r²SCAN+SOC predicts that YPtSb (space group F-43m) (+1% biaxial strain in the (001) plane) (remark: without LO-TO splitting) has a highest zone-center phonon of 186 cm-1. DFT (PBEsol) predicts that ZrVN2 (space group P-3m1) (-1.5% biaxial strain in the (0001) plane) (remark: without LO-TO splitting) has a highest zone-center phonon of 602 cm-1. PET-OMAD-S (machine-learned potential) gives TaNbN2 (space group P3m1, #156) (remark: without LO-TO splitting) a highest zone-center phonon of 625 cm-1. MACE-MPA-0 (machine-learned potential) predicts that InAlSb2 (space group R3m) (at 0.5 GPa) (remark: without LO-TO splitting) has a highest zone-center phonon of 294 cm-1. DFT (r2SCAN) predicts that Mg2GaVP4 (space group I-4, #82) (+1% biaxial strain in the (100) plane) (remark: without LO-TO splitting) has a highest zone-center phonon of 415 cm-1. DFT (PBE) gives B2 NiAl (space group Pm-3m) (-1% uniaxial strain along [111]) (remark: without LO-TO splitting) a highest zone-center phonon of 305 cm-1. DFT (PBE) gives Ta2SiGe (space group Pmmm, #47) (remark: without LO-TO splitting) a highest zone-center phonon of 345 cm-1. PET-MAD-S 1.6+D3(BJ) (machine-learned potential) gives HgZn3Se2Te2 (space group Pmm2) (+0.5% uniaxial strain along [100]) (remark: without LO-TO splitting) a highest zone-center phonon of 215 cm-1. DFT (PBE) gives L21 AuAgZn2 (+2.4% biaxial strain in the (001) plane) (remark: without LO-TO splitting) a highest zone-center phonon of 172 cm-1. MACE-MPA-0+D3(BJ) (machine-learned potential) gives hexagonal WSi2 (remark: without LO-TO splitting) a highest zone-center phonon of 453 cm-1. In the lab, WSi2 (I4/mmm) shows a highest zone-centre phonon of 450 cm⁻¹ (film, Raman scattering). GFN1-xTB (tight binding) predicts that Al8P7As (space group Cm, #8) (remark: without LO-TO splitting) has a highest zone-center phonon of 414 cm-1. bond-order (force field) predicts that Cd2SeTe (space group P3m1, #156) (remark: without LO-TO splitting) has a highest zone-center phonon of 215 cm-1. DFT (PBEsol) predicts that AgInAsCl (space group P3m1, #156) (-2% biaxial strain in the (0001) plane) (remark: without LO-TO splitting) has a highest zone-center phonon of 243 cm-1. PET-OMat-S (machine-learned potential) gives CoPt (space group Pm-3m, #221) (remark: without LO-TO splitting) a highest zone-center phonon of 187 cm-1. Stillinger-Weber (force field) gives Cd5S2Se2Te (space group I-4m2, #119) (-1.5% uniaxial strain along [001]) (remark: without LO-TO splitting) a highest zone-center phonon of 376 cm-1. MACE-MPA-0 (machine-learned potential) gives RuPd2NiGe4 (space group Pm, #6) (remark: without LO-TO splitting) a highest zone-center phonon of 228 cm-1. DFT (PBEsol) predicts that cubic SrTiO3 (-1% uniaxial strain along [001]) (remark: without LO-TO splitting) has a highest zone-center phonon of 554 cm-1. In experiments on unstrained SrTiO3 (cubic perovskite, Pm-3m), the highest zone-centre phonon is 544 cm⁻¹ (single crystal, 300 K, infrared ellipsometry). PET-MAD-S 1.6 (machine-learned potential) gives Na2LiBi3S6 (space group P2/m, #10) (remark: without LO-TO splitting) a highest zone-center phonon of 315 cm-1. SevenNet-l3i5 (machine-learned potential) predicts that CdZnSc4O8 (space group F-43m, #216) (remark: without LO-TO splitting) has a highest zone-center phonon of 603 cm-1. DFT (PBE) gives Sc3AlGaN5 (space group Imm2, #44) (+2.25% biaxial strain in the (010) plane, other dimensions held) (remark: without LO-TO splitting) a highest zone-center phonon of 618 cm-1. CHGNet 0.3.0 (machine-learned potential) predicts that rock-salt LaSe (remark: without LO-TO splitting) has a highest zone-center phonon of 125 cm-1. DFT (PBE) predicts that MgCu2Te2 (space group P-4m2, #115) (remark: without LO-TO splitting) has a highest zone-center phonon of 247 cm-1. PET-OMAD-S (machine-learned potential) gives rutile ZnF2 (remark: without LO-TO splitting) a highest zone-center phonon of 502 cm-1. Experiment gives ZnF2 (P42/mnm) a highest zone-centre phonon of 522 cm⁻¹ (rutile, B2g Raman). DFT (PBE) gives a two-dimensional (2D) nanosheet of WMoTe4 (+2.4% biaxial strain in its plane) (remark: without LO-TO splitting) a highest zone-center phonon of 266 cm-1.